Calculated properties

crystal, space group, case, lab value, theory, volume [Å³/atom]
AgIn3As2Te2, "P-4m2, No. 115", -, -, r2SCAN, 31.2
CuGa2AsTe2, "Cm, No. 8", -, -, r2SCAN+rVV10, 25.5
YSnGe, "Cmcm, No. 63", -, -, r2SCAN, 23.9
ThMoSi2, Pnma, -, -, r2SCAN+rVV10, 19.0
Y5Ir2In4, "Pbam, No. 55", -, -, r2SCAN, 24.2
NaBiO2, "C2/c, No. 15", -, volume = 15.60 Å³/atom (diffraction), r2SCAN, 15.5
Pd4SnSb, "Pnma, No. 62", -, -, r2SCAN, 17.2
BaCaNdBiO6, "P-1, No. 2", -, -, r2SCAN, 15.7
BaCdAsF, "P4/nmm, No. 129", -, -, r2SCAN, 23.4
GeTe2, Fdd2, -, -, r2SCAN+rVV10, 36.5
Sc5Bi4Se, "R-3m, No. 166", -, -, r2SCAN+rVV10, 25.4
Y5Os2O12, C2/m, -, -, r2SCAN, 13.1
Ba15LuHf16O48, Cm, -, -, r2SCAN0, 14.4
MgTa2Pd9, "I4/mmm, No. 139", -, -, r2SCAN, 15.3
Ga3AlSe4, P63mc, -, -, r2SCAN+D4, 24.8
MnFeB2, "Amm2, No. 38", -, -, r2SCAN, 8.3
La2Ni2Te, P-6m2, -, -, r2SCAN+rVV10, 24.9
Ho6Ni6In6H, "P-6, No. 174", no spin, -, r2SCAN, 18.7
ZrAl2Si, I4/mmm, -, -, r2SCAN, 16.7
CsCuSe, Pmma, -, -, HSEsol, 32.4
Ni15RhSi8O32, "P-1, No. 2", -, -, r2SCAN+U, 9.4
LiY3Ga2, "P4/mmm, No. 123", -, -, r2SCAN, 23.7
BiCu3S4, "Pmn2_1, No. 31", -, -, r2SCAN, 20.2
U2GaAl3, R-3m, -, -, r2SCAN, 19.2
Er2B4C, "Immm, No. 71", -, -, r2SCAN, 11.3
NaGeSb, "P6_3mc, No. 186", -, -, r2SCAN, 27.9
CsZn4P3, "P4/mmm, No. 123", -, "volume = 21.56 Å³/atom (200 K, diffraction)", r2SCAN, 21.4
La2Fe2Co15, "R-3m, No. 166", -, -, r2SCAN, 13.3
Zn2Si2SbAs3, C2, -, -, r2SCAN+rVV10, 22.6
Sc2Fe, "I4/mmm, No. 139", no spin, -, r2SCAN, 18.6
Ni4B3, C2/c, -, volume = 8.52 Å³/atom (diffraction), r2SCAN, 8.3
B20 cobalt monosilicide, "P2_13, No. 198", -, -, PBEsol, 10.6